Calculated properties

1. MgPtSn (R-3m): r²SCAN atomic volume 20.9 Å3/atom
2. LaCoIr2Si2 (Cmmm): PBE theoretical band-gap energy 0.00 eV
3. nitrosyl chloride (Pnma): r²SCAN+D4 magnetic moment 0.00 μB/atom
4. Li2MgSi (F-43m): r²SCAN mass density 1.71 g/cm³, cohesive energy E_c 2.65 eV per atom
5. beta-selenium dioxide: optB86b-vdW theoretical band-gap energy 3.48 eV
6. Mg5Ni2Ge (I4/mcm): r²SCAN theoretical band-gap energy 0.00 eV
7. Cs2Li3MgAs2 (P3m1): r²SCAN atomic volume 32.5 Å3/atom
8. Na2Ta2O5F2 (I41md): r²SCAN E_f -3.05 eV per atom
9. CdTeO3 (Pnma): HSE06, on the structure from r²SCAN, of the electrons alone, at long wavelengths Δn (HSE06) 0.114, refractive index from the HSE06 hybrid functional 2.067
10. SrCaCu2Sb4 (P4mm): r²SCAN+rVV10 magnetic moment 0.00 μB/atom
11. Pt2SbTe (R3m): r²SCAN+rVV10 magnetic moment 0.00 μB/atom
12. Ba2CaSeO6 (Fm-3m): an independent-particle absorption spectrum (r²SCAN, shifted to G0W0's gap) birefringence at 285 nm 0.000, refractive index at 285 nm 2.00, theoretical optical absorption edge minus bandgap 0.68 eV
13. CaAlSi3 (P3m1), wavelength: 200, thickness: 10: r²SCAN minimum plasma energy over polarizations 2.09 eV, intermediate-to-maximum principal plasma frequency ratio 1, reflectivity at 200 nm 65 %, localised surface plasmon Q factor (−ε_1/ε_2) for 200 nm light 1.28, lightness L* 73, a* (+ red, − green) 2
14. LiAl(CN2)2 (C2/m): r²SCAN atomic volume 9.8 Å3/atom
15. K2AgAs3Se6 (P21/c): r²SCAN+rVV10 static dielectric constant κ 9.9
16. FeSi-type PtAl: PBEsol E_f -1.05 eV per atom [lab value: formation enthalpy = -199.9 kJ/mol (quoted from the de Boer and Pretorius compilations)]